{"formula": "AcRbSeTe", "sg": "R3m", "xc": "DFT (r2SCAN)", "volume [Å³ per atom]": 40.2}
{"formula": "Sn6GeSi3", "sg": "R3m", "xc": "HSE12", "volume [Å³ per atom]": 28.8}
{"formula": "1T-HfS2", "case": "+2% uniaxial strain along [1-100]", "xc": "r²SCAN+rVV10", "volume [Å³ per atom]": 22.5}
{"formula": "Be3HgS3Se", "sg": "R3m", "case": "-2% uniaxial strain along [11-20]", "xc": "PET-MAD-S 1.6+D3(BJ) (machine-learned potential)", "volume [Å³ per atom]": 17.1}
{"formula": "Bi4As2Se3", "sg": "P-3m1", "case": "-2% uniaxial strain along [1-100]", "xc": "SevenNet-l3i5+D3(BJ) (machine-learned potential)", "volume [Å³ per atom]": 27.0}
{"formula": "HgPb7Te8", "sg": "Pmmm", "xc": "DFT (r2SCAN)", "volume [Å³ per atom]": 34.1}
{"formula": "LiCa2NTe", "sg": "P4/mmm", "xc": "DFT (PBEsol)", "volume [Å³ per atom]": 19.8}
{"formula": "CuK5O2Te", "sg": "P4/mmm", "xc": "DFT (r2SCAN)", "volume [Å³ per atom]": 28.8}
{"formula": "Ba2AuO4", "sg": "I4/mmm", "xc": "r²SCAN+D4", "volume [Å³ per atom]": 16.3}
{"formula": "Au3AgBa4Sb4", "sg": "C2", "xc": "PET-MAD-S 1.6 (machine-learned potential)", "volume [Å³ per atom]": 31.6}
{"formula": "TaRbSBr4", "sg": "C2", "xc": "rVV10", "volume [Å³ per atom]": 30.9}
{"formula": "SnCoLa3", "sg": "Pm-3m", "case": "+1.6% biaxial strain in the (111) plane", "xc": "OFR2", "volume [Å³ per atom]": 29.2}
{"formula": "VTlK2Se4", "sg": "I-42m", "case": "-2% uniaxial strain along [001]", "xc": "DFT (r2SCAN)", "volume [Å³ per atom]": 30.2}
{"formula": "TaCu3S3Te", "sg": "R3m", "xc": "hybrid DFT (HSE06)", "volume [Å³ per atom]": 22.9}
{"formula": "YIn2ScN4", "sg": "C2/m", "xc": "PET-OMat-S (machine-learned potential)", "volume [Å³ per atom]": 13.1}
{"formula": "ZnAu2GeS4", "sg": "I-42m", "xc": "rev-vdW-DF2", "volume [Å³ per atom]": 21.6}
{"formula": "MgPt4AgSb", "sg": "P4/mmm", "xc": "hybrid DFT (HSE06)", "volume [Å³ per atom]": 17.1}
{"formula": "AgCuFr2O4", "sg": "Amm2", "xc": "HISS", "volume [Å³ per atom]": 24.0}
{"formula": "MgCdZnSe3", "sg": "Imm2", "xc": "DFT (PBEsol)", "volume [Å³ per atom]": 25.5}
{"formula": "Bi2Na2O2SSe", "sg": "P4mm", "case": "+1.5% uniaxial strain along [001]", "xc": "DFT-LDA", "volume [Å³ per atom]": 18.7}
{"formula": "ZnS", "sg": "P3m1", "case": "+0.8% biaxial strain in the (0001) plane", "measured": "unstrained ZnS (10-layer polytype, P63mc): volume = 19.76 Å³/atom (diffraction)", "xc": "DFT (PBEsol)", "volume [Å³ per atom]": 19.4}
{"formula": "BaMgAg2V2O8", "sg": "P-3", "xc": "PBEsol+U", "volume [Å³ per atom]": 13.5}
{"formula": "HgBaAsH", "sg": "P4/nmm", "xc": "DFT-LDA", "volume [Å³ per atom]": 20.9}
{"formula": "YBrCl2", "sg": "P1", "xc": "HSE06+D3", "volume [Å³ per atom]": 33.3}